DFT results

formula	space group	observed	theory	cell volume per atom [Å^3/atom]
tetragonal Pt5Pd2Mn	#139	-	DFT (r2SCAN)	15.0
Pd3InO6	Cmmm	-	DFT (r2SCAN)	11.6
triclinic C20H24N2O14Rb2	#2	-	r²SCAN+rVV10	9.6
tetragonal In7CuLa2	#99	-	DFT (r2SCAN)	25.8
cubic PtSiS	#198	-	DFT (r2SCAN)	16.3
rhombohedral NpLi2NaBr6	#146	-	r²SCAN+rVV10	27.7
monoclinic C4H4Ag2O4S	#14	volume 11.30 Å³/atom (296 K, diffraction)	r²SCAN+rVV10	10.8
CaNiRhGe2	I-4m2	-	DFT (r2SCAN)	17.1
orthorhombic Al5Cu3La	#63	-	DFT (r2SCAN)	17.2
Na5Ca2Fe3(PO4)6	P1	-	r²SCAN+U	11.5
Gd2H2I3Cl	P3m1	-	r²SCAN+rVV10	25.2
triclinic C34H30N4O12	#2	-	r²SCAN+rVV10	9.3
monoclinic RuCsSe2	#15	-	r²SCAN+rVV10	31.0
monoclinic Sn2Sr3N2	#11	-	r²SCAN+rVV10	24.7
monoclinic C3H5N2NaO4S	#14	volume 10.52 Å³/atom (298 K, diffraction)	r²SCAN+rVV10	10.0
rhombohedral Pt2RhSc4	#166	-	DFT (r2SCAN)	19.2
VNi3Pd2	Cmmm	-	DFT (r2SCAN)	12.3
triclinic Cu3K2Ge5O14	#2	-	DFT (r2SCAN)	13.6
cubic HgF2	#225	volume 14.17 Å³/atom (diffraction)	DFT (r2SCAN)	14.2
tetragonal Mg4CaGe3	#123	-	DFT (r2SCAN)	21.9
trigonal Ti5Na4O12	-	Ti5Na4O12 (P3): volume 11.15 Å³/atom (295 K, diffraction)	DFT (r2SCAN)	11.1
LaPd4Ag2	I4/mmm	-	DFT (r2SCAN)	18.2
CaRu2GeC	Cmcm	-	DFT (r2SCAN)	15.7
monoclinic Ag2Pt(NH3)4(C2O4)2	#14	volume 10.39 Å³/atom (120 K, diffraction)	r²SCAN+rVV10	9.8